With PBE, we obtain for AlB₂N₃ (Cmc2₁) (at 16 GPa) a volume per atom of 7 A^3/atom. With PBE+D3, we obtain for Bi₂O₂Se (R3̄m) a volume per atom of 21 A^3/atom. Experimentally, Bi2O2Se (I4/mmm) has a volume of 18.49 Å³/atom (diffraction). With PET-OMat-S (machine-learned potential), we obtain for BaSc2Zr (P-6m2) a volume per atom of 29 A^3/atom. Calculations on In₂SeS (P6̄m2) with PET-MAD-S 1.6+D3(BJ) (machine-learned potential) yield a volume per atom of 28 A^3/atom. With PBEsol, we obtain for HfNb₅N₆ (P6̄m2) a volume per atom of 11 A^3/atom. Calculations on rock-salt TiN (Fm3̄m) (-2% biaxial strain in the (110) plane) with MEAM (force field) yield a volume per atom of 9 A^3/atom. Experimentally, unstrained TiN (Fm-3m) has a volume of 9.49 Å³/atom (diffraction). With PET-OMAD-S (machine-learned potential), we obtain for SnSi3 (R3m) (+1.5% biaxial strain in the (0001) plane) a volume per atom of 24 A^3/atom. With PBEsol, we obtain for KSn2NF2 (P-6m2) (at 2 GPa) a volume per atom of 17 A^3/atom.